DFT results

ordered Mg0.5Zn0.5Lu (#123) (at the lattice parameters of MgLa2Zn) was studied in r²SCAN, where its resistivity ρ at 300 K equals 32.1 micro-ohm cm.
Within r²SCAN, C1 Ti3 Zn1 (#194) is found to have a resistivity ρ at 300 K of 78.2 micro-ohm cm.
Ir1 Nb2 Pd1 (#123) was studied in r²SCAN (remark: doubtful), where its resistivity ρ at 300 K equals 20.4 micro-ohm cm.
Within GGA-PBEsol, Ti1 V4 W1 (#216) (remark: doubtful) is found to have a resistivity ρ at 300 K of 112.8 micro-ohm cm.
Cd5 Rb1 (#191) (at the lattice parameters of RbAu5) was studied in r²SCAN, where its resistivity ρ at 300 K equals 21.8 micro-ohm cm.
Ti1 W2 (#227) was studied in r²SCAN, where its resistivity ρ at 300 K equals 11.5 micro-ohm cm.
Within GGA-PBEsol, Cu7 Ni1 (#225) is found to have a resistivity ρ at 300 K of 2.6 micro-ohm cm.
As measured, unstrained N1 Ti1 (face-centred cubic, Fm-3m) has a resistivity of 21.7 μΩ cm. Within r²SCAN, N1 Ti1 (#63) (at the lattice parameters of MoN) is found to have a resistivity ρ at 300 K of 32.1 micro-ohm cm.
Within r²SCAN, Li3 Zn1 (#194) is found to have a resistivity ρ at 300 K of 17.4 micro-ohm cm.
In the lab, unstrained MoP2 (orthorhombic Cmc21) shows a resistivity of 25.78 μΩ cm (single crystal, 300 K, four-probe resistivity). MoP2 (Cmc21) (+6.75% shear strain between [001] and [010]) was studied in GGA-PBEsol (remark: doubtful), where its resistivity ρ at 300 K equals 39.9 micro-ohm cm.
Within GGA-PBEsol, Lu2CuAl3 (Cm) is found to have a resistivity ρ at 300 K of 36.3 micro-ohm cm.
V1 Zr1 (#129) was studied in GGA-PBEsol, where its resistivity ρ at 300 K equals 42.1 micro-ohm cm.
Within GGA-PBEsol, MoP (P-6m2) is found to have a resistivity ρ at 300 K of 10.2 micro-ohm cm.
P4 Re1 Ta2 W1 (#187) was studied in GGA-PBEsol, where its resistivity ρ at 300 K equals 24.5 micro-ohm cm.
CaCuAgSi2 (I-4m2) was studied in GGA-PBEsol, where its resistivity ρ at 300 K equals 8.3 micro-ohm cm.
Within GGA-PBEsol, Ag1 Sc1 Sn1 (#186) (remark: doubtful) is found to have a resistivity ρ at 300 K of 28.3 micro-ohm cm.
Au1 Ir1 V1 W1 (#47) was studied in r²SCAN, where its resistivity ρ at 300 K equals 21.6 micro-ohm cm.
Mo2 Ni1 Ru1 (#139) was studied in r²SCAN, where its resistivity ρ at 300 K equals 9.5 micro-ohm cm.
Within r²SCAN, Al3 Cu1 In2 Sc3 (#189) is found to have a resistivity ρ at 300 K of 36.8 micro-ohm cm.
Pd3 Zn1 (#47) was studied in GGA-PBEsol, where its resistivity ρ at 300 K equals 8.9 micro-ohm cm.
Within r²SCAN, Ag1 Al1 In1 Mg1 (#8) is found to have a resistivity ρ at 300 K of 8.5 micro-ohm cm.
Within r²SCAN, Al1 Ba1 Ca1 Cu1 (#160) is found to have a resistivity ρ at 300 K of 68.2 micro-ohm cm.
Within r²SCAN, In1 P1 Pt5 (#123) (at the lattice parameters of Pt5AlP) is found to have a resistivity ρ at 300 K of 12.9 micro-ohm cm.
Within GGA-PBEsol, Ag1 Al1 Hf1 Ni1 (#186) is found to have a resistivity ρ at 300 K of 37.5 micro-ohm cm.
Within r²SCAN, Mg1 Pd6 Ta1 (#123) is found to have a resistivity ρ at 300 K of 13.9 micro-ohm cm.
Within r²SCAN, Al3 Rh2 Ti1 (#123) is found to have a resistivity ρ at 300 K of 18.2 micro-ohm cm.
C1 Hf2 Sb1 (#166) (at the lattice parameters of Ti2CSb) was studied in r²SCAN, where its resistivity ρ at 300 K equals 23.6 micro-ohm cm.
Cu1 Ti1 Zn1 (#99) was studied in r²SCAN, where its resistivity ρ at 300 K equals 25.0 micro-ohm cm.
Within GGA-PBEsol, Mg1 Ni1 Zn1 (#74) (at the lattice parameters of MgIrZn) is found to have a resistivity ρ at 300 K of 11.3 micro-ohm cm.
In experiments on unstrained NiSi2 (Fm-3m), the resistivity is 50 μΩ cm (approximate value, silicide formed at 750 C). Within r²SCAN, CaF2-type NiSi2 (+3% strain along the [110] axis, no transverse cell relaxation) is found to have a resistivity ρ at 300 K of 11.4 micro-ohm cm.
Ba1 Sn2 (#194) was studied in GGA-PBEsol, where its resistivity ρ at 300 K equals 71.6 micro-ohm cm.
Mo1 Nb4 Ti1 (#164) was studied in r²SCAN, where its resistivity ρ at 300 K equals 34.9 micro-ohm cm.